Calculated properties

NbTa3N4O4 in Cm, -1% equibiaxial strain in (100) | r²SCAN | cell length a 13.16 Å | b-axis length 3.824 Å | cell parameter along the c axis 6.673 Å | mass per unit volume 7.813 g/cm^3 | avg. NN distance r_NN 1.939 Å | minimum first-shell distance around Nb 1.902 Å
ordered Cd0.5Zn0.5Te in P-4m2 | MACE-MPA-0+D3(BJ) (machine-learned potential) (remark: without LO-TO splitting) | ω_max(Γ) 169 1/cm
In2Ga3As5 in R3m, -2% biaxial strain in the (0001) plane | PBE | mean atomic volume 25.3 Å3/atom
AgZn in P4/mmm | PBE | mean atomic volume 16.1 Å3/atom; vs measured: AgZn (Pm-3m): volume = 15.72 Å³/atom (diffraction)
V2O5 in P2/m, under 5 GPa | PBE | enthalpy relative to the I4/mmm phase -172.1 meV atom⁻¹
Ni4Cd3Ge3 in P2/m, at 15 GPa | PBEsol | theoretical band gap 0.00 eV
TiZr2HfO8 in I-42m | PBEsol (remark: doubtful: the cell is unstable against strain in DFT) | single-crystal elastic constant C11 408.2 GPa | single-crystal elastic constant C12 161.2 GPa | single-crystal elastic constant C13 97.82 GPa | single-crystal elastic constant C33 321.2 GPa | single-crystal elastic constant C44 24.48 GPa
rutile NiF2 in P42/mnm | PBEsol (remark: not the ground state) | mean atomic volume 10.9 Å3/atom; vs measured: volume = 11.11 Å³/atom (diffraction)